Simulation summary

monoclinic MoF5 in C2/m, no. 12
functional: rev-vdW-DF2
remark: has imaginary modes; open d shells are described poorly without a U; only collinear orders in a small cell were searched
total magnetic moment per formula unit: 0.00 μB
maximum local magnetic moment: 0.71 μB

orthorhombic Ti7Br16 in Pnnm, no. 58
functional: optB88-vdW//rev-vdW-DF2
remark: has imaginary modes; open d shells are described poorly without a U; only collinear orders in a small cell were searched
total magnetic moment per formula unit: 0.00 μB
maximum local magnetic moment: 1.42 μB

γ-brass Zn11Co2
functional: rev-vdW-DF2
remark: only collinear orders in a small cell were searched
total magnetic moment per formula unit: 0.57 μB
maximum local magnetic moment: 0.26 μB

m-Nb12O29
functional: rev-vdW-DF2
remark: has imaginary modes; open d shells are described poorly without a U; only collinear orders in a small cell were searched
total magnetic moment per formula unit: 0.85 μB
maximum local magnetic moment: 0.13 μB

CdI2-type CoBr2
functional: r²SCAN+rVV10//rev-vdW-DF2
remark: open d shells are described poorly without a U; only collinear orders in a small cell were searched
total magnetic moment per formula unit: 3 μB
maximum local magnetic moment: 2.59 μB
expt.: ordered moment = 2.8 μB (for Co, by neutron diffraction)

CuBr2 in C2/m
functional: r²SCAN+rVV10//rev-vdW-DF2
remark: has imaginary modes; open d shells are described poorly without a U; only collinear orders in a small cell were searched
total magnetic moment per formula unit: 0.99 μB
maximum local magnetic moment: 0.50 μB
expt.: ordered moment = 0.39 μB (for Cu, 1.8 K, neutron powder diffraction)

MoOCl3 in P21/c
functional: RPBE//rev-vdW-DF2
remark: has imaginary modes; open d shells are described poorly without a U; only collinear orders in a small cell were searched
total magnetic moment per formula unit: 0.00 μB
maximum local magnetic moment: 0.80 μB

rutile-type NiF2
functional: r²SCAN+rVV10//rev-vdW-DF2
remark: open d shells are described poorly without a U; only collinear orders in a small cell were searched
total magnetic moment per formula unit: 0.00 μB
maximum local magnetic moment: 1.74 μB
expt.: ordered moment = 2 μB (tetragonal, for Ni, 23 K)

MoCl3 in C2/c
functional: r²SCAN+rVV10//rev-vdW-DF2
remark: open d shells are described poorly without a U; only collinear orders in a small cell were searched
total magnetic moment per formula unit: 0.00 μB
maximum local magnetic moment: 1.64 μB

cubic Co23B6 in Fm-3m, no. 225
functional: rev-vdW-DF2
remark: a lower electronic state may exist; only collinear orders in a small cell were searched
total magnetic moment per formula unit: 27.89 μB
maximum local magnetic moment: 1.90 μB

NiBr2 in R-3m
functional: optB88-vdW//rev-vdW-DF2
remark: open d shells are described poorly without a U; only collinear orders in a small cell were searched
total magnetic moment per formula unit: 0.00 μB
maximum local magnetic moment: 1.37 μB
expt.: ordered moment = 2 μB (CdCl2 type, for Ni)

Ni2H in P-3m1
functional: r²SCAN+rVV10//rev-vdW-DF2
remark: only collinear orders in a small cell were searched
total magnetic moment per formula unit: 0.78 μB
maximum local magnetic moment: 0.39 μB

monoclinic VCl4 in P2_1/c, no. 14
functional: RPBE//rev-vdW-DF2
remark: open d shells are described poorly without a U; only collinear orders in a small cell were searched
total magnetic moment per formula unit: 1 μB
maximum local magnetic moment: 0.96 μB

α-TiBr3
functional: RPBE//rev-vdW-DF2
remark: has imaginary modes; open d shells are described poorly without a U; only collinear orders in a small cell were searched
total magnetic moment per formula unit: 1 μB
maximum local magnetic moment: 0.92 μB

Magnéli phase Ti7O13
functional: RPBE//rev-vdW-DF2
remark: has imaginary modes; open d shells are described poorly without a U; a lower electronic state may exist; only collinear orders in a small cell were searched
total magnetic moment per formula unit: 1.15 μB
maximum local magnetic moment: 0.30 μB

rhombohedral B13N2
functional: optB88-vdW//rev-vdW-DF2
remark: has imaginary modes; only collinear orders in a small cell were searched
total magnetic moment per formula unit: 0.97 μB
maximum local magnetic moment: 0.40 μB

γ′-AlNi3 in Pm-3m, no. 221
functional: optB88-vdW//rev-vdW-DF2
remark: only collinear orders in a small cell were searched
total magnetic moment per formula unit: 0.70 μB
maximum local magnetic moment: 0.24 μB
expt.: ordered moment = 0.075 μB (cubic Cu3Au type (L1_2), for Ni, magnetisation)

ZrCl3 in P63/mcm
functional: optB88-vdW//rev-vdW-DF2
remark: has imaginary modes; open d shells are described poorly without a U; only collinear orders in a small cell were searched
total magnetic moment per formula unit: 0.14 μB
maximum local magnetic moment: 0.11 μB

CdI2-type CoO2
functional: RPBE//rev-vdW-DF2
remark: has imaginary modes; open d shells are described poorly without a U; only collinear orders in a small cell were searched
total magnetic moment per formula unit: 0.90 μB
maximum local magnetic moment: 0.67 μB

orthorhombic Cu4O3 in Fddd, no. 70
functional: r²SCAN+rVV10//rev-vdW-DF2
remark: open d shells are described poorly without a U; only collinear orders in a small cell were searched
total magnetic moment per formula unit: 0.00 μB
maximum local magnetic moment: 0.57 μB
expt.: Cu4O3 (I41/amd): ordered moment = 0.46 μB (for Cu, on Cu²⁺, the only magnetic site, by neutron diffraction, on a natural single crystal)

rhombohedral NiF3 in R-3, no. 148
functional: r²SCAN+rVV10//rev-vdW-DF2
remark: open d shells are described poorly without a U; only collinear orders in a small cell were searched
total magnetic moment per formula unit: 1 μB
maximum local magnetic moment: 1.43 μB

corundum V2O3 in R-3c, no. 167
functional: rev-vdW-DF2
remark: open d shells are described poorly without a U; only collinear orders in a small cell were searched
total magnetic moment per formula unit: 2.23 μB
maximum local magnetic moment: 1.03 μB
expt.: ordered moment = 1.2 μB (for V)

orthorhombic WOI3 in Pnnm, no. 58
functional: rev-vdW-DF2
remark: open d shells are described poorly without a U; only collinear orders in a small cell were searched
total magnetic moment per formula unit: 0.00 μB
maximum local magnetic moment: 0.67 μB

Ni23B6 in Fm-3m
functional: r²SCAN+rVV10//rev-vdW-DF2
remark: only collinear orders in a small cell were searched
total magnetic moment per formula unit: 2.87 μB
maximum local magnetic moment: 1.06 μB

CdCl2-type NiCl2
functional: rev-vdW-DF2
remark: open d shells are described poorly without a U; only collinear orders in a small cell were searched
total magnetic moment per formula unit: 0.00 μB
maximum local magnetic moment: 1.45 μB
expt.: ordered moment = 2.11 μB (for Ni)

monoclinic RhF5 in P2_1/c, no. 14
functional: RPBE//rev-vdW-DF2
remark: open d shells are described poorly without a U; only collinear orders in a small cell were searched
total magnetic moment per formula unit: 2 μB
maximum local magnetic moment: 1.12 μB

monoclinic MoBr4 in C2/m, no. 12
functional: optB88-vdW//rev-vdW-DF2
remark: open d shells are described poorly without a U; only collinear orders in a small cell were searched
total magnetic moment per formula unit: 0.10 μB
maximum local magnetic moment: 0.09 μB

rhombohedral VI3 in R-3, no. 148
functional: RPBE//rev-vdW-DF2
remark: open d shells are described poorly without a U; only collinear orders in a small cell were searched
total magnetic moment per formula unit: 2 μB
maximum local magnetic moment: 2.09 μB

VCl3 in R-3
functional: optB88-vdW//rev-vdW-DF2
remark: has imaginary modes; open d shells are described poorly without a U; only collinear orders in a small cell were searched
total magnetic moment per formula unit: 2 μB
maximum local magnetic moment: 1.86 μB

orthorhombic CoP
functional: r²SCAN+rVV10//rev-vdW-DF2
remark: only collinear orders in a small cell were searched
total magnetic moment per formula unit: 0.28 μB
maximum local magnetic moment: 0.29 μB

Co3C in Pnma
functional: r²SCAN+rVV10//rev-vdW-DF2
remark: only collinear orders in a small cell were searched
total magnetic moment per formula unit: 3.91 μB
maximum local magnetic moment: 1.34 μB

trigonal TiBr2 in P-3m1, no. 164
functional: optB88-vdW//rev-vdW-DF2
remark: has imaginary modes; open d shells are described poorly without a U; only collinear orders in a small cell were searched
total magnetic moment per formula unit: 0.21 μB
maximum local magnetic moment: 0.19 μB